Computed values

HSE06+D3 run on VPt3S4Se4 in Pm finished: largest local magnetic moment (spin contribution) = 1.288 Bohr magnetons
PBEsol run on namansilite (NaMnSi2O6), (110) face, 12.6 Å film finished: largest local magnetic moment (spin contribution) = 3.312 Bohr magnetons
HSEsol run on In2MnNiO6 in P21/c finished: largest local magnetic moment (spin contribution) = 2.825 Bohr magnetons [experiment: ordered moment 3 μB (for Mn, 1.5 K, neutron powder diffraction)]
PBEsol run on Eu3B2O6 in R-3c finished: largest local magnetic moment (spin contribution) = 6.719 Bohr magnetons
r²SCAN run on K2VBr6 in C2/m, (001) surface, 11.8 Å film finished: largest local magnetic moment (spin contribution) = 1.082 Bohr magnetons
mBEEF run on SrRuOsO6 (strontium ruthenium osmium oxide) in P312 (remark: doubtful: the run may have ended in a false, metastable or unconverged electronic or spin state) finished: largest local magnetic moment (spin contribution) = 0.000 Bohr magnetons
HISS run on MnSbSe2Br in Pnma (remark: not the ground state) finished: largest local magnetic moment (spin contribution) = 4.663 Bohr magnetons
r²SCAN+rVV10 run on triclinic silver dimolybdate, Hg incorporated on the Ag sublattice (5-fold site), 1 in 8 finished: largest local magnetic moment (spin contribution) = 0.132 Bohr magnetons
r²SCAN run on CsGdCdSe3 (cesium gadolinium cadmium selenide) in Cmcm, neutral vacancy on the Cd sublattice, 36-atom cell finished: largest local magnetic moment (spin contribution) = 7.013 Bohr magnetons
PBEsol+SOC run on W-Co-Pt compound WCo2Pt in I-4m2, (100) face, 3.7 Å film (remark: doubtful: the result may owe much to the strain of another method's geometry) finished: largest local magnetic moment (spin contribution) = 1.637 Bohr magnetons
RS-DDH run on Cs2MgMnF6 in P4/mmm finished: largest local magnetic moment (spin contribution) = 4.671 Bohr magnetons
HSEsol run on MnSn2O2Cl2 in C2/m, 2D slab, 1 layer (remark: not the ground state) finished: largest local magnetic moment (spin contribution) = 4.341 Bohr magnetons
r²SCAN run on Ag2Cr2SnS6 (silver chromium tin sulfide) in C2/m, (010) face, 10.7 Å film finished: largest local magnetic moment (spin contribution) = 3.030 Bohr magnetons
HSE06 run on MnZnCr3AlSe8 in R3m finished: largest local magnetic moment (spin contribution) = 4.451 Bohr magnetons, E_mix (ref. Mn2Cr3AlSe8 and Zn2Cr3AlSe8, both R-3m) = 1.407 meV/atom
HSE12s run on Mn2CoS2O4 in Cm finished: largest local magnetic moment (spin contribution) = 3.100 Bohr magnetons
BLYP run on KMnCl3 (potassium manganese chloride) in P4/mbm, (100) face, 3.4 Å film (remark: not the ground state) finished: largest local magnetic moment (spin contribution) = 4.648 Bohr magnetons
r²SCAN+rVV10 run on hexagonal perovskite Ba3LaRu2O9 finished: largest local magnetic moment (spin contribution) = 0.870 Bohr magnetons [experiment: ordered moment 1.3 μB (for Ru, at 1.5 K, by neutron powder diffraction, on a polycrystal)]
TASK run on Tl2CrFeF6 (thallium chromium iron fluoride) in I4/mmm finished: largest local magnetic moment (spin contribution) = 3.884 Bohr magnetons
r²SCAN run on Tb2O3 in P-3m1 finished: largest local magnetic moment (spin contribution) = 5.837 Bohr magnetons
LDA run on KRbU2O6 (potassium rubidium uranium oxide) in Fm-3m finished: largest local magnetic moment (spin contribution) = 0.947 Bohr magnetons
HSE06 run on CoGeO3 in C2/c, (001) surface, 7.4 Å film finished: largest local magnetic moment (spin contribution) = 2.703 Bohr magnetons
EV93 run on Sr2MnSi2O7 in P-421m finished: largest local magnetic moment (spin contribution) = 4.444 Bohr magnetons
HSE06 run on ferberite (FeWO4) in P2/c, (001) surface, 7.4 Å film finished: largest local magnetic moment (spin contribution) = 3.550 Bohr magnetons
HISS run on Sr2FeO3 (strontium iron oxide) in Immm, (010) face, 7.6 Å film finished: largest local magnetic moment (spin contribution) = 3.477 Bohr magnetons
PBEsol run on Ba3SrFe2O9 (barium strontium iron oxide) in P-3m1 (remark: not the ground state) finished: largest local magnetic moment (spin contribution) = 2.170 Bohr magnetons
mTASK run on Ti3CoS6 (titanium cobalt sulfide) in R-3, neutral vacancy on the Ti sublattice (site 1 of 2), 30-atom cell finished: largest local magnetic moment (spin contribution) = 2.078 Bohr magnetons
r²SCAN run on Ba2MnO3 (barium manganese oxide) in C2/c (remark: not the ground state) finished: largest local magnetic moment (spin contribution) = 4.011 Bohr magnetons
PBEsol run on KCr5S8 (potassium chromium sulfide) in C2/m (remark: not the ground state) finished: largest local magnetic moment (spin contribution) = 2.760 Bohr magnetons
HSE06 run on Fr3FeF6 (francium iron fluoride) in Fm-3m, (110) face, 6.8 Å film finished: largest local magnetic moment (spin contribution) = 4.236 Bohr magnetons
HSE06 run on SrReF6 (strontium rhenium fluoride) in Fm-3m, (001) face, 13.0 Å film finished: largest local magnetic moment (spin contribution) = 1.805 Bohr magnetons
HSE06+D3(BJ) run on 1T-vanadium diselenide in P-3m1 finished: largest local magnetic moment (spin contribution) = 1.487 Bohr magnetons
r²SCAN run on Zr3Ni4Sb2As2 in Fmm2, neutral As vacancy, 33-atom cell finished: largest local magnetic moment (spin contribution) = 0.112 Bohr magnetons